First-principles data

Q: What does DD-RSH-CAM give for tetragonal beryllium diphosphide in P4₁2₁2?
A: The theoretical largest energy gap near the Fermi level is 2.159 eV and the theoretical E_LUMO − E_HOMO is 2.159 eV.

Q: What does DFT-PBEsol give for triclinic Ag1 Au10 Ir1 in P1̄?
A: The volume is 17 Å³ per atom.

Task: estimate the DFT-PBEsol result for orthorhombic Cd4 Pb1 S8 Sn3 in Pmm2.
Answer: energy of mixing ΔE_mix (reference states: Pb₅Sn₃S₈ and Cd₅Sn₃S₈, both in space group Pmm2) 5.404 meV atom⁻¹

Q: What does DFT-PBEsol give for monoclinic Ca2 I1 N2 (010) in C2/c (4.1 Å thin film)?
A: The γ_surf is 0.6 J/m^2.

Q: What does DFT-HSE06 give for tetragonal Ag2 Br1 Cl3 Cs3 I1 in I4̄m2?
A: The volume is 40 Å³ per atom.

Task: estimate the DFT-PBEsol result for monoclinic Ba6 Ge2 O1 in P2₁/c.
Answer: theoretical E_LUMO − E_HOMO 0.000 eV

Q: What does DFT (LDA) give for Ga8TaTe7 in Pm (middle pair) (remark: doubtful: it includes the strain energy of another functional's geometry)?
A: The defect pairing energy (negative when pairing is favourable) is -1.228 eV.

Task: estimate the DFT-HSE06 result for trigonal Ag2 Al1 Y3 (101̄0) in P3̄m1 (13.1 Å thin film) (remark: doubtful: it includes the strain energy of another functional's geometry).
Answer: γ_surf 1.2 J/m^2

Task: estimate the DFT-PBEsol result for ε-Fe2N-type tungsten hemicarbide (112̄0) (5.2 Å thin film).
Answer: γ_surf 3.6 J/m^2

Q: What does DFT-HSE06 give for Sr2Ca2Sn3PbTe8 in C2/m?
A: The crystallographic density Dx is 5.569 g/cm^3, the mean nearest-neighbor separation is 3.220 Å, the a-axis length is 15.88 Å, the lattice parameter b is 9.162 Å, the lattice constant c is 9.216 Å and the conventional-cell β is 125.1 deg.

Task: estimate the DFT-r2SCAN result for In(Ga) (site 8 of 8) in triclinic ordered GaAs₀.₅Sb₀.₅ in P1 (substituted fraction x = 1/16).
Answer: a-axis length 4.197 Å, lattice parameter b 7.257 Å, lattice constant c 14.51 Å, average distance from the dopant site to its 4 nearest neighbors 2.689 Å and relative change in volume per atom 1.402 %

Task: estimate the DFT-r2SCAN result for cubic Al1 Cu1 Hf1 Rh1 (110) in F4̄3m (6.6 Å thin film).
Answer: γ_surf 1.8 J/m^2

Task: estimate the SevenNet-l3i5 (machine-learned potential) result for orthorhombic Cr5 Mo1 P4 Zr1 in Amm2.
Answer: bulk modulus K 176 GPa

Task: estimate the DFT-PBEsol result for SrRuOsO6 in P312 (remark: doubtful).
Answer: lowest Γ-point phonon frequency excluding acoustic modes (imaginary reported as negative) 108.2 cm^-1

Task: estimate the DFT-r2SCAN result for tetragonal ordered MgS₀.₈Se₀.₂ (100) in I4/mmm (7.4 Å thin film).
Answer: theoretical energy gap 1.7 eV

Task: estimate the DFT-PBEsol result for a thin (100)-oriented layer of Rh3 Ru1 (ca. 8 Å thick, outermost ruthenium exchanged for iron).
Answer: density of states within about 0.2 eV of the Fermi energy 1.356 states/eV per atom, electron spin polarization in an energy window around EF -1.82 % and highest spin moment of any atom 3.087 Bohr magnetons

Task: estimate the DFT-HSE06 result for a thin (100)-oriented layer of Au2 Ca1 In2 (approximately 9 Å thick, indexed in the ordered unit cell, with Sn on the outermost In sites).
Answer: theoretical energy gap 0.0 eV

Task: estimate the r²SCAN+rVV10 result for orthorhombic Ge1 Y1 (100) in Pnma (15.8 Å thin film) (remark: doubtful: it includes the strain energy of another functional's geometry).
Answer: γ_surf 1.8 J/m^2

Task: estimate the DFT-HSE06 result for tetragonal Ag1 Al1 Ga1 Na1 O4 in I4̄ (remark: doubtful).
Answer: orientationally averaged effective hole mass (harmonic average) 2.328 m_e

Q: What does HSE12s give for a thin (010)-oriented layer of Ni5 Si1 (ca. 11 Å thick, outermost nickel exchanged for platinum)?
A: The net magnetic moment μ is 0.5 μB/atom.

Task: estimate the DFT-HSE06 result for orthorhombic Ga1 La2 Ni1 Si2 (100) in Imm2 (4.1 Å thin film).
Answer: E_vac − EF 2.6 eV

Q: What does r²SCAN+D3(BJ)+SOC give for tetragonal Ba4 O10 Sc3 in I4/mmm?
A: The density of states within about 0.4 eV of the Fermi energy is 0.968 states/eV per atom.

Task: estimate the DFT-r2SCAN result for a Bi atom occupying an Al lattice site in beta1-AlCu₃ in Fm-3m (25% Bi substitution) (remark: doubtful).
Answer: density of states within about 0.4 eV of the Fermi energy 0.300 states/eV per atom

Task: estimate the DFT-r2SCAN result for V substituting for Ta in TaNi in P4/nmm (1 in 16).
Answer: density of states within about 0.4 eV of the Fermi energy 0.527 states/eV per atom

In the lab, In (I4/mmm) shows a work function of 4.12 eV.
Task: estimate the WC result for cubic indium metal (001) in P4₁32 (6.0 Å thin film).
Answer: E_vac − EF 3.9 eV

Q: What does r²SCAN+D3(BJ) give for O substituting for N (site 2 of 5) in Ga2Al4N5As in Cm (1 in 10)?
A: The density of states within about 0.4 eV of the Fermi energy is 0.094 states/eV per atom.

Task: estimate the PET-OMAD-S (machine-learned potential) result for Zr(Sn) in chalcopyrite cadmium tin diarsenide (substituted fraction x = 1/8).
Answer: substitution energy -0.5 eV

Task: estimate the r²SCAN+SOC result for Hf(Ir)× in cubic Hf1 Ir1 Mo1 Zr1 in F4̄3m (32-atom simulation cell, with respect to the elemental phases) (remark: doubtful: it includes the strain energy of another functional's geometry).
Answer: ΔEf 2.3 eV

Q: What does DFT-HSE06 give for P(O) (site 2 of 3) in orthorhombic germanium oxide in Ama2 (substituted fraction x = 1/24)?
A: The substitution energy is 4.2 eV.

Task: estimate the DFT-PBEsol result for In(Zn) (site 1 of 3) in monoclinic ordered Mg₀.₄Zn₀.₆Se₀.₄Te₀.₆ in Cm (substituted fraction x = 1/9) (remark: doubtful: the moment doesn't fit the electron count, so bands are partly filled on this k-mesh).
Answer: total spin moment per cell 0.692 Bohr magnetons and highest spin moment of any atom 0.139 Bohr magnetons

Task: estimate the DFT-r2SCAN result for V(Ta)× in tetragonal Pd5 Ta1 Zn4 in P4/mmm (40-atom simulation cell, with respect to the elemental phases).
Answer: ΔEf 1.9 eV

Q: What does SG4 give for a neutral Sn interstitial in Ba2AgZn3Sn4 in P-4m2 (30-atom cell, from the pure elements) (remark: doubtful: it includes the strain energy of another functional's geometry)?
A: The ΔEf is 1.4 eV.